Q: What does LDA give for KTaO3 (#221) (relaxed from Pm-3m)?
A: The shear modulus (VRH average) is 134.8 GPa, the Hill Young's modulus E_H is 335.7 GPa, the C11 is 495.6 GPa, the C12 is 81.85 GPa and the C44 is 100.5 GPa.
Measurements on it find a shear modulus of 124 GPa, a Young's modulus of 316 GPa, a C11 of 431 GPa (cubic, single crystal, 298 K), a C12 of 103 GPa (cubic, single crystal, 298 K) and a C44 of 109 GPa (cubic, single crystal, 298 K).

Task: estimate the HSE06 result for MgSc2Cu (#123).
Answer: volume 21 Å3/atom

Q: What does r2SCAN-L give for PdAuZn (I4mm)?
A: The volume is 16 Å3/atom.

Task: estimate the HSE06 result for wurtzite BeTe (P63mc).
Answer: theoretical direct gap E_g,dir 3.571 eV
Experiment gives BeTe (zinc blende, F-43m) a smallest direct gap of 4.1 eV (300 K, optical reflection).

Q: What does PBEsol give for ZrRuAuZn (I-4m2)?
A: The elastic Debye temperature θ_D is 289.1 K.

Q: What does PBEsol give for InCu (#194) (pressure: 10 GPa)?
A: The volume is 17 Å3/atom.

Q: What does r2SCAN give for MgLi2SiSe4 (#121)?
A: The volume is 23 Å3/atom.

Q: What does LDA give for LiTlRuH6 (P312) (remark: doubtful: it includes the strain energy of another functional's geometry)?
A: The ΔH_f is -0.1 eV atom⁻¹.

Task: estimate the r2SCAN result for MgYCu4 (#216).
Answer: theoretical bandgap energy 0.0 eV

Q: What does HSE06 give for CaCdGe (P4/nmm)?
A: The bulk modulus B is 51 GPa.

Task: estimate the r2SCAN result for ScLaNi4 (#216).
Answer: theoretical bandgap energy 0.0 eV

Q: What does optB88-vdW give for Zr2NbSb (#40)?
A: The average DOS within approximately ±0.2 eV of the Fermi level is 1.363 states/eV per atom.

Task: estimate the PET-OMat-S (machine-learned potential) result for Zr4PdAg (#123).
Answer: bulk modulus B 104 GPa

Task: estimate the r2SCAN+D3(BJ) result for KInSi2O6 (C2/c) (remark: doubtful).
Answer: hole eff. mass (directional harmonic avg.) 2.892 m_0

Q: What does r2SCAN give for Mg2SiO4 (Cmc21) (+1.2% biaxial strain in the (001) plane)?
A: The energy difference ΔE with respect to the unstrained lattice is 2.949 meV/atom and the avg. in-plane stress (+ = tension) is 4.399 GPa.

Task: estimate the PET-MAD-S 1.6 (machine-learned potential) result for ZnCN2 (#166) (-1.6% (11-20) biaxial strain).
Answer: volume 10 Å3/atom
Experiment gives unstrained ZnCN2 (I-42d) a volume of 13.16 Å³/atom (293 K, diffraction).

Q: What does PBEsol give for La2CuO2 (I4/mmm) (on the lattice of La2ZnO2)?
A: The average DOS within approximately ±0.2 eV of the Fermi level is 0.417 states/eV per atom, the orientationally averaged unscreened plasma frequency is 2.871 eV, the Drude ħω_p (ab-plane component) is 3.477 eV, the unscreened plasma frequency along c is 0.738 eV, the orientationally averaged ρλ figure of merit is 24.91 10⁻¹⁶ Ω m² and the in-plane ρλ product is 17.00 10⁻¹⁶ Ω m².

Q: What does HSE06 give for Cu7Ag (#225)?
A: The bulk modulus B is 122 GPa.

Q: What does r2SCAN+SOC give for Sc3BiSbTe (#15) (remark: doubtful: it includes the strain energy of another functional's geometry)?
A: The ΔH_f is -1.1 eV atom⁻¹.

Q: What does HSE06 give for VRh (P2/m) (+2% biaxial strain in the (001) plane) (remark: without LO-TO splitting)?
A: The highest Γ-point phonon frequency is 305 cm-1.

Task: estimate the r2SCAN+rVV10 result for AlGaTe3 (#11).
Answer: volume 32 Å3/atom

Q: What does optB88-vdW give for ScZrPd6 (#123)?
A: The average DOS within approximately ±0.2 eV of the Fermi level is 0.329 states/eV per atom.

Task: estimate the SCAN+rVV10 result for double antiperovskite Na6OSI2.
Answer: volume 24 Å3/atom

Task: estimate the PBEsol result for Y2TeSeF2 (#12) (+0.5% (010) biaxial strain) (remark: doubtful).
Answer: static ε_r 21